First-principles data

orthorhombic VWZr in Imma | GGA-PBE | average volume per atom 17.6 Å³/atom
orthorhombic AlO2Rb in Cmce | GGA-PBE | average volume per atom 17.4 Å³/atom [measured: AlO2Rb (Fd-3m): volume 15.47 Å³/atom (diffraction)]
orthorhombic Al2Se3 in Pca21 | HSEsol | average volume per atom 26.5 Å³/atom [measured: Al2Se3 (Cc): volume 24.63 Å³/atom (diffraction)]
monoclinic As2CrKS7 in C2 | r²SCAN | average volume per atom 25.7 Å³/atom
monoclinic B2Co2O5 in C2 | r²SCAN | average volume per atom 13.2 Å³/atom [measured: B2Co2O5 (P-1): volume 9.73 Å³/atom (diffraction)]
orthorhombic CaF6Zr in Cmcm | HSE | average volume per atom 21.6 Å³/atom
Zr2N in P42/mnm | r²SCAN | average volume per atom 16.1 Å³/atom
antifluorite Li2Te in Fm-3m | r²SCAN | average volume per atom 23.1 Å³/atom [measured: volume 22.93 Å³/atom (diffraction)]
monoclinic Bi2CoMnO6 in C2/c | r²SCAN | average volume per atom 11.8 Å³/atom
C15 Cr2Ta | GGA-PBE | average volume per atom 13.9 Å³/atom [measured: Cr2Ta (P63/mmc): volume 14.11 Å³/atom (diffraction)]
trigonal Cl6Pb2Sr in P3 | r2SCAN+rVV10 | average volume per atom 25.4 Å³/atom
Na3NbSe4 in P-421c | GGA-PBE | average volume per atom 26.8 Å³/atom
cubic F6PbZr in Fm-3m | GGA-PBE | average volume per atom 23.0 Å³/atom
FeZnGe in P4/nmm | r2SCAN+rVV10 | average volume per atom 14.3 Å³/atom
monoclinic Na2O5Zn4 in C2/m | r²SCAN | average volume per atom 12.1 Å³/atom
tetragonal AuBr4K in I4/mcm | GGA-PBE | average volume per atom 36.8 Å³/atom [measured: AuBr4K (P21/c): volume 31.79 Å³/atom (293 K, diffraction)]
hexagonal CuZr2 in P-62m | r²SCAN | average volume per atom 19.3 Å³/atom [measured: CuZr2 (I4/mmm): volume 19.33 Å³/atom (diffraction)]
LiTl2WCl6 in Fm-3m | r2SCAN+rVV10 | average volume per atom 24.0 Å³/atom
trigonal As2Sr3 in P-3m1 | GGA-PBE | average volume per atom 34.1 Å³/atom
orthorhombic CuKO2 in Cmcm, spin polarisation off | r²SCAN | average volume per atom 17.3 Å³/atom [measured: CuKO2 (Cmcm): volume 17.33 Å³/atom (diffraction)]
rhombohedral F6GePb in R-3 | HSE | average volume per atom 17.4 Å³/atom
EuIr2P2 in P3221 | r²SCAN | average volume per atom 18.2 Å³/atom
monoclinic B2EuO6Zr in P21/m | r²SCAN | average volume per atom 11.3 Å³/atom
cubic AuLaPt in F-43m | r²SCAN | average volume per atom 27.7 Å³/atom
BaTaS3 in P63/mmc | r2SCAN+rVV10 | average volume per atom 23.2 Å³/atom [measured: volume 23.31 Å³/atom (diffraction)]
rhombohedral Ag3AuS2 in R-3m | r2SCAN+rVV10 | average volume per atom 22.9 Å³/atom [measured: Ag3AuS2 (P4132): volume 19.13 Å³/atom (diffraction)]
cubic NNb in F-43m | r²SCAN | average volume per atom 11.7 Å³/atom [measured: NNb (Fm-3m): volume 10.47 Å³/atom (diffraction)]
cubic HNi in Fm-3m | GGA-PBEsol | average volume per atom 6.2 Å³/atom
hexagonal Ge3Ho3NiPt2 in P-62m | GGA-PBE | average volume per atom 18.9 Å³/atom
cubic Br6Cs2Pb in Fm-3m | GGA-PBE | average volume per atom 40.5 Å³/atom
cubic BeH2O2 in I-43m | r2SCAN+rVV10 | average volume per atom 10.1 Å³/atom [measured: BeH2O2 (P212121): volume 7.38 Å³/atom (diffraction)]
orthorhombic AlHTe in Pmn21 | HSE | average volume per atom 27.8 Å³/atom